Simulation summary

crystal, symmetry, case, measured, functional, mean atomic volume [Å³/atom]
Cr3 Rh1, Pm-3m, -, -, PBEsol, 12
AuInS2, R-3m, -, -, r2SCAN+rVV10, 23
Ge3 Pt1 Sr1, Fmm2, -, -, r2SCAN, 21
Co1 Ir1 Nb1, P6_3/mmc, +3.6% uniaxial strain along [11-20], -, PET-OMat-S (machine-learned potential), 14
Pd2 Ta1, Immm, -, volume 15.36 Å³/atom (diffraction), HISS, 15
Al4 As4 B1 N1, R3m, -, -, B3PW91, 18
Ga2 O3 S3 Si2, P1, -, -, PBEsol, 16
zinc-blende MgSe, F-43m, +1.2% biaxial strain in the (001) plane, -, PET-OMAD-S (machine-learned potential), 26
CaAl2O4, P21/m, -, CaAl2O4 (P21/c): volume 12.76 Å³/atom (diffraction), rigid-ion Morse (force field), 10
Nb4W, I4/m, +1.5% biaxial strain in the (001) plane, -, HSE06, 17
Ga2 Ge1 Se1, I-42d, -, -, PBEsol, 24
Cu4 Pt1 Zn2, I4/mmm, -, -, r2SCAN, 14
Ag1 Au1 Sn1, R-3m, -, -, PET-MAD-S 1.6 (machine-learned potential), 22
P1 Pt5 Ti1, P4/mmm, -, -, PET-OMat-S (machine-learned potential), 15
ZnS, P6222, -, "ZnS (16-layer polytype, P63mc): volume 19.78 Å³/atom (diffraction)", PET-OMAD-S+D3(BJ) (machine-learned potential), 17
As1 O8 Sb1 V2, P2, -, -, r2SCAN, 16
MgCdPd3Si, R3m, -, -, PBEsol, 16
SrIr2B2N, I4/mmm, at 5 GPa, -, r2SCAN+SOC, 12
As1 Bi2 Ga5 P2, C2, -, -, PET-OMat-S (machine-learned potential), 26
F6 Na1 Ta1, Fm-3m, -, -, MS-B86bl, 20
BaAu2P4, Fddd, -, "volume 22.54 Å³/atom (293 K, diffraction)", N12, 22
K1 Sc1 Se2, P-3m1, -, -, r2SCAN+D3(BJ), 26
NiAs-type CoS, P6_3/mmc, -, volume 12.66 Å³/atom (diffraction), PBEsol, 12
Br6 Cu2 Ru1, R-3, -, -, r2SCAN+rVV10, 24